Simulation summary

| compound | symmetry | system | method | remark | result | experiment |
|---|---|---|---|---|---|---|
| hexagonal La2O3 | P-3m1 | at 6 GPa | PBEsol | without LO-TO splitting | top optical phonon 456 cm-1 | La2O3 (P-3m1) at ambient pressure: highest zone-centre phonon 408 cm⁻¹ (single crystal, Raman spectroscopy) |
| willemite-II Si3N4 | I-43d, no. 220 | - | PBE | - | lowest optical phonon at the zone centre (negative if imaginary) 277.0 cm⁻¹ | - |
| MgCoGe2N4 | Cm, no. 8 | - | MACE-MPA-0 (machine-learned potential) | without LO-TO splitting | top optical phonon 785 cm-1 | - |
| Al3As2Sb | P3m1, no. 156 | - | PET-OMAD-S (machine-learned potential) | without LO-TO splitting | top optical phonon 354 cm-1 | - |
| SnPbO2 | Cmc21, no. 36 | - | MS2 | - | hole mass (harmonic mean over directions) 1.278 m_e | - |
| Cu2As2O7 | C2, no. 5 | +2% biaxial strain in the (100) plane | PBE | not the ground state | volume 13.7 Å³/atom | unstrained Cu2As2O7 (C2/c): volume 12.40 Å³/atom (293 K, diffraction) |
| SrAl2Si2 | P-3m1, no. 164 | - | PBE | - | volume 22.8 Å³/atom | - |
| ScInGaN3 | Imm2 | +2.4% biaxial strain in the (001) plane, other dimensions held | PBEsol | without LO-TO splitting | top optical phonon 591 cm-1 | - |
| Ca2FeMoAs4 | P-4m2, no. 115 | at 6 GPa | PBE | - | density of states within about 0.2 eV of the Fermi level 0.416 states/eV per atom; spin polarisation near the Fermi level 13.90 %; largest spin moment on one atom 2.160 μB | - |
| Ge2InSbTe5 | P-3m1, no. 164 | P-3m1 order with 33% unlike pairs | rev-vdW-DF2 | - | density of states within about 0.4 eV of the Fermi level 0.340 states/eV per atom; energy relative to the P3m1 order 1.302 meV/atom | - |
| GaAl | R-3m | +3% biaxial strain in the (10-10) plane, other dimensions held | PBE | - | mean distance to the nearest neighbour 2.926 Å; shortest distance from Ga to its first shell of neighbours 2.926 Å; longest distance from Ga to its first shell of neighbours 3.063 Å | - |
| HfNF | F-43m | -1.2% uniaxial strain along [111] | PBEsol | - | lattice constant a 5.123 Å; density 10.45 g/cm³; mean distance to the nearest neighbour 2.197 Å; shortest distance from Hf to its first shell of neighbours 2.187 Å; longest distance from Hf to its first shell of neighbours 2.228 Å; mean transverse strain 0.488 % | - |